| compound | space group | system | functional | remark | result | expt. |
|---|---|---|---|---|---|---|
| Al1 Ga2 In1 O6 | R3 | - | SevenNet-0 (machine-learned potential) | - | average volume per atom 10.5 Å³/atom | - |
| Pt2Mo-type VNi2 | Immm | -2% uniaxial strain along [100] | DFT-r2SCAN | - | density of electronic states g(E) within roughly 0.2 eV on either side of the Fermi level 0.778 states/eV per atom; average band velocity magnitude at EF 3.856 10⁵ m/s; strain energy 3.194 meV atom⁻¹; longitudinal stress in uniaxial tension (+) or compression (−) -4.942 GPa | - |
| Ge5Si | Imm2 | +1% biaxial strain in the (001) plane | GFN1-xTB (tight binding) | - | average volume per atom 24.2 Å³/atom | - |
| Mg1 O2 Zn1 | P-4m2 | - | HSE06@PBE | - | calculated VBM–CBM gap 3.74 eV | Mg1 O2 Zn1 (alloy, P63mc): band gap = 4.5 eV (film) |
| Al2 As1 P1 | P3m1 | - | DFT-PBEsol | - | average volume per atom 21.7 Å³/atom | - |
| HfC (hafnium carbide) | Fm-3m | lattice fixed to that of NbC | MACE-MPA-0 (machine-learned potential) | without LO-TO splitting | highest-frequency Γ mode without LO–TO splitting 480 cm-1 | - |
| Mn1 Mo1 S3 | P2_1/m | - | DFT-PBEsol | not the ground state | average of the 6 shortest interatomic distances from the Mn site 2.305 Å | - |
| MgGaCH | P4/mmm | lattice fixed to that of MgAlCH | SevenNet-l3i5 (machine-learned potential) | - | lowest zone-center optical phonon frequency (negative if imaginary) -278.7 cm-1 | - |
| hexagonal potassium antimonide | - | - | DFT (LDA) | - | elastic stiffness constant C33 35.41 GPa; elastic stiffness constant C44 5.81 GPa; νH 0.282; aggregate compressional wave velocity VP 3.322 km/s; polycrystalline shear wave velocity 1.830 km/s; Debye temperature from elastic wave velocities 179.5 K | - |
| B1 Ga1 In2 N4 | Pmm2 | - | DFT (LDA) | - | calculated VBM–CBM gap 0.16 eV | - |
| Cu5 Ni2 Pt3 | P2/m | - | DFT (LDA) | - | average of the 12 shortest interatomic distances from the Cu site 2.579 Å | - |
| F2 I4 Na3 Sc1 | I4/mmm | - | PET-MAD-S 1.6 (machine-learned potential) | - | average volume per atom 43.5 Å³/atom | - |
| In2O (indium suboxide) | Pn-3m | - | SevenNet-l3i5 (machine-learned potential) | - | average volume per atom 24.0 Å³/atom | - |
| Cu5 Gd1 | P6/mmm | uniaxial ε_[11-20] = +2%, ε⊥ = 0 | DFT-PBEsol | - | density of electronic states g(E) within roughly 0.2 eV on either side of the Fermi level 0.619 states/eV per atom; electron spin polarization in an energy window around EF 2.62 %; maximum local spin moment 6.822 μB; strain energy 2.534 meV atom⁻¹; longitudinal stress in uniaxial tension (+) or compression (−) 3.243 GPa | - |
| Bi1 Nb1 O6 Sn2 | Pmm2 | - | rVV10 | - | average volume per atom 17.1 Å³/atom | - |
| SiO2 (silica) | C222_1 | under uniaxial strain of +1% in the [001] direction | WC | - | strain energy 0.165 meV atom⁻¹; longitudinal stress in uniaxial tension (+) or compression (−) 0.567 GPa | - |